First-principles data

Q: What does r2SCAN give for Sn3GeO8 (Pmmm) ((010)-plane biaxial strain: -0.5%)?
A: The unit cell dimension a is 3.117 angstrom, the cell parameter along the b axis is 6.610 angstrom, the unit-cell edge length c is 6.630 angstrom, the density is 6.768 g/cc, the average nearest-neighbor distance is 1.988 angstrom and the shortest center-to-vertex distance in the O coordination polyhedron is 1.932 angstrom.

Task: estimate the r2SCAN result for CrNb3 (C2/m).
Answer: unit cell dimension a 5.428 angstrom, cell parameter along the b axis 9.070 angstrom, unit-cell edge length c 3.184 angstrom, density 8.362 g/cc, average nearest-neighbor distance 2.677 angstrom and lattice parameter β (conventional cell) 123.1 °

Q: What does HSE06+D3 give for C6H7FO3 (P1) (remark: doubtful: two programs disagree under rVV10)?
A: The unit cell dimension a is 5.144 angstrom and the cell parameter along the b axis is 5.248 angstrom.
When C6H7FO3 (P1) is measured, a = 5.172, b = 5.281, c = 6.082 Å (150 K, X-ray diffraction, on the paper's own axes).

Q: What does r2SCAN give for Rh2Co2Ba2As3P (C2) (pressure: 4.5 GPa)?
A: The unit cell dimension a is 5.479 angstrom, the cell parameter along the b axis is 12.72 angstrom, the unit-cell edge length c is 5.478 angstrom, the density is 7.426 g/cc, the average nearest-neighbor distance is 2.484 angstrom and the average Co-site bond length (4 nearest neighbors) is 2.342 angstrom.

Q: What does PBEsol give for α-aluminium hydride (pressure: 15 GPa)?
A: The unit cell dimension a is 3.967 angstrom, the unit-cell edge length c is 11.18 angstrom, the density is 1.962 g/cc, the average nearest-neighbor distance is 1.675 angstrom, the shortest center-to-vertex distance in the H coordination polyhedron is 1.675 angstrom and the longest H–X distance (X = first-shell neighbor) is 1.675 angstrom.
Measurements on AlH3 (R-3c) at ambient pressure find a density of 1.48 g/cm³. Measurements on AlH3 (α, R-3c) at ambient pressure find a = 4.449, c = 11.804 Å.

Q: What does r2SCAN give for Fe3Si4 (C2/m) (non-spin-polarized)?
A: The unit cell dimension a is 10.90 angstrom, the cell parameter along the b axis is 3.597 angstrom, the unit-cell edge length c is 4.641 angstrom, the density is 5.333 g/cc and the average nearest-neighbor distance is 2.270 angstrom.

Task: estimate the r2SCAN result for GaBSbAs (Pmm2).
Answer: unit cell dimension a 3.811 angstrom, cell parameter along the b axis 3.854 angstrom, unit-cell edge length c 5.599 angstrom, density 5.598 g/cc and average nearest-neighbor distance 2.294 angstrom

Q: What does r2SCAN give for C54 titanium digermanide?
A: The unit cell dimension a is 5.045 angstrom, the cell parameter along the b axis is 8.626 angstrom, the unit-cell edge length c is 8.732 angstrom, the density is 6.752 g/cc, the average nearest-neighbor distance is 2.616 angstrom and the shortest center-to-vertex distance in the Ge coordination polyhedron is 2.616 angstrom.
Experimentally, it has a = 8.611, b = 5.031, c = 8.789 Å (powder XRD, on the paper's own axes) and a density of 6.69 g/cm³ (TiSi2 type, X-ray).